Crystal, Space group, System, Method, Remark, Result, experiment
TiO(SeO3), C2/c, -, r²SCAN+D4, -, net spin moment 0.00 μB per atom, -
HgAl2SiSb4, I-42m, "temperature: 600, bands: hse06, carriers: electrons, doping: 19", strained cells' stresses (r²SCAN), -, longitudinal modulus C_L as entered in AMSET 94 GPa, -
Cu6Cr3RhMo4O24, R-3, -, r2SCAN meta-GGA, -, formation energy -1.65 eV per atom, -
Sr3Ag8TiNb3O13, P4/nmm, -, r²SCAN+rVV10, -, reflectivity difference ΔR between polarisations at λ = 633 nm 14 points, -
Rb3Ag2GaSeS3, P2_1/c, -, r²SCAN+rVV10, -, formation energy -0.95 eV per atom, -
strontium metaborate (SrB2O4), P6_3/mcm, -, r2SCAN meta-GGA, -, electronic dielectric constant 2.18, -
barium carbide (BaC2), Cmce, -, r2SCAN meta-GGA, -, formation energy -0.09 eV per atom, "BaC2 (I4/mmm): formation enthalpy = -17.7 kcal/mol, or -0.256 eV/atom (298 K)"
yttrium oxytelluride (Y2O2Te), I4/mmm, -, DD-r²SCANH with spin-orbit coupling, -, calculated E_gap 2.15 eV, -
Ta3V5O20, P1, -, r²SCAN+U, without LO-TO splitting, highest Γ-point phonon frequency 1064 cm^-1, -
Sc2MoTc3, P6_3/mmc, -, DFT-LDA, -, average volume per atom 16.4 Å³ per atom, -
ScSbSe2S, I4/m, -, r²SCAN+rVV10, -, calculated density 4.09 g/cc; formation energy with respect to competing phases 65 meV/atom; energy of cohesion 4.23 eV per atom, -
BaFe2S3, Pmc21, -, r2SCAN meta-GGA, -, calculated density 4.25 g/cc; formation energy with respect to competing phases -25 meV/atom; energy of cohesion 4.61 eV per atom, -
YNi2Si2, I4/mmm, spin-orbit: if heavy, "phonons alone in r²SCAN, at 300 K", -, "resistivity due to electron-phonon scattering at 300 K 16.65 μΩ-cm; electron λ_mfp (300 K, r2SCAN, any SOC correction applied) 7.3 nm", -
Pt3SeS2, C2/c, -, HSE06 hybrid DFT, -, calculated minimum vertical gap between the valence and conduction bands 1.55 eV, -
In2Sn, P-3m1, -, rev-vdW-DF2, -, formation energy 0.01 eV per atom, -
CaAg2Sc2V2SiO12, I4_1/acd, -, TASK, -, calculated E_gap 2.55 eV, -
MgTi2ZnAl4, Pmmm, -, r2SCAN meta-GGA, -, net spin moment 0.00 μB per atom, -
LaY(BO3)2, P2_1/c, temperature: 300, r2SCAN meta-GGA, -, lattice thermal conductivity κ_L in the c direction at 300 K from the phonon BTE with the r2SCAN functional 1.58 W/(m K), -
NdNiGe2, Cmcm, -, r2SCAN meta-GGA, -, average volume per atom 18.5 Å³ per atom, -
Hf6Se2S, P-3m1, no spin, r2SCAN meta-GGA, -, formation energy -0.96 eV per atom, -
CuGa3P2Se2, P-4m2, -, r²SCAN's bands fitted to HSE06's (with spin-orbit coupling), -, "electronic band gap used (HSE06 hybrid functional, spin-orbit effects included) 1.53 eV", -
perovskite copper selenite, -, -, r²SCAN+U, -, average volume per atom 11.7 Å³ per atom, CuSeO3 (P-1): volume = 13.20 Å³/atom (diffraction)
MgScN2, R-3m, -, r2SCAN meta-GGA, -, calculated density 3.66 g/cc; formation energy with respect to competing phases 287 meV/atom; energy of cohesion 5.02 eV per atom; density of states at the Fermi level 0.56 per eV per atom, -
Li2Zn4O5, Pnnm, -, r2SCAN meta-GGA, -, net spin moment 0.00 μB per atom, -